DFT results

formula, space group, case, method, cell volume per atom [Å³ per atom], experimental value
tetragonal Ga₂SiTe, "I4̄2d, No. 122", under uniaxial strain of -1% in the [001] direction, PBEsol+D3, 25, -
CsKBrI, R3m, -, PET-OMat-S (machine-learned potential), 48, -
orthorhombic Mn₂Al, "Fmmm, No. 69", -, DFT (PBEsol), 11, -
InGa2AlAs4, I-42m, -, DFT (r2SCAN), 24, -
chalcopyrite AgGaS2, I-42d, -3% biaxial strain in the (001) plane, DFT (PBEsol), 21, unstrained AgGaS2 (I-42d): volume = 21.15 Å³/atom (diffraction)
trigonal Ti₅Mo, "P3̄m1, No. 164", -, hybrid DFT (HSE06), 17, -
rhombohedral Ra₂AsI, "R3̄m, No. 166", -, r²SCAN+D3(BJ), 45, -
monoclinic Ba₄MgZn₃Al₂, "Cm, No. 8", -, r²SCAN+SOC, 31, -